V6O7F5 (space group C2, monoclinic) / DFT (r2SCAN) / density of states within about 0.4 eV of the Fermi level 0.285 states/eV per atom / spin polarisation near the Fermi level 100 % / largest spin moment on one atom 1.569 μB
Sn2WMoSe8 (space group Imm2, orthorhombic), uniaxially strained by +2.4% along [001] / r2SCAN+rVV10 / density of states within about 0.4 eV of the Fermi level 0.186 states/eV per atom / energy relative to the unstrained cell 5.029 meV/atom / uniaxial stress, positive in tension 3.025 GPa
VSSe (space group P3m1), +2% biaxial strain in the (0001) plane / vdW-DF-cx / density of states within about 0.4 eV of the Fermi level 0.506 states/eV per atom / spin polarisation near the Fermi level -19.17 % / largest spin moment on one atom 0.876 μB
Fe2PBr (space group P4mm, tetragonal), in the ferromagnetic phase / PBE+D3(BJ) / density of states within about 0.4 eV of the Fermi level 0.708 states/eV per atom / spin polarisation near the Fermi level -19.30 % / largest spin moment on one atom 2.140 μB
PbSi2C2Sn (space group P3m1, trigonal), uniaxially strained by -1.2% along [0001] / rSCAN (remark: doubtful) / density of states within about 0.4 eV of the Fermi level 0.232 states/eV per atom
Zr3TiN2 (space group Pm, monoclinic) / DFT (PBE) / density of states within about 0.4 eV of the Fermi level 0.532 states/eV per atom / energy relative to the Amm2 order 0.003 meV/atom
Mo3ReTe8 (space group Pmm2, orthorhombic) / DFT-LDA / density of states within about 0.4 eV of the Fermi level 0.242 states/eV per atom
MnAu (space group C2/m, monoclinic), -1% biaxial strain parallel to (100) / DFT (PBE) / density of states within about 0.4 eV of the Fermi level 0.762 states/eV per atom / largest spin moment on one atom 3.605 μB; vs expt.: unstrained MnAu (CsCl type, tetragonally distorted at room temperature, P4/mmm): ordered moment = 4.6 μB (for Mn, extrapolated to 0 K)
NbW2MoSe8 (space group Pmm2), -2.4% uniaxial strain along [001] / DFT-LDA (remark: doubtful: the average over energy may be far from the value at the Fermi level itself, and can even change the other way) / density of states within about 0.4 eV of the Fermi level 0.276 states/eV per atom
Ta3WC2 (space group P-3m1), P-3m1 order with 25% unlike pairs / DFT (PBEsol) / density of states within about 0.4 eV of the Fermi level 0.308 states/eV per atom / energy relative to the P3m1 order -0.127 meV/atom
HfTaN (space group Pm, monoclinic), ordered Pm structure with 42% unlike-atom pairs / optB88-vdW / density of states within about 0.4 eV of the Fermi level 0.373 states/eV per atom
Hf2TiNbN4 (space group Pmn21), +1% biaxial strain in the (001) plane / DFT (PBE) / density of states within about 0.4 eV of the Fermi level 0.373 states/eV per atom / energy relative to the unstrained cell 3.850 meV/atom / mean in-plane stress, positive in tension 5.767 GPa
ScFeGe (space group P-62m), spins alternating (0001) planes / DFT-LDA / density of states within about 0.4 eV of the Fermi level 0.922 states/eV per atom / largest spin moment on one atom 1.791 μB; vs expt.: ScFeGe (P-62m): ordered moment = 0.53 μB (for Fe, at 4 K, by neutron diffraction, on a single crystal)
HfW2TiO8 (space group Pmmm, orthorhombic), ε_biax = -2.4% in the (010) plane, all other strains zero / LAK / density of states within about 0.4 eV of the Fermi level 0.533 states/eV per atom
NbO2 (space group C2/m, monoclinic), uniaxially strained by -3% along [001] / DFT (PBE) (remark: doubtful: the average over energy may be far from the value at the Fermi level itself, and can even change the other way) / density of states within about 0.4 eV of the Fermi level 0.317 states/eV per atom
Co7Si4 (space group P-6m2, hexagonal), in the ferromagnetic phase / DFT (r2SCAN) (remark: doubtful: the average over energy may be far from the value at the Fermi level itself, and can even change the other way) / density of states within about 0.4 eV of the Fermi level 0.824 states/eV per atom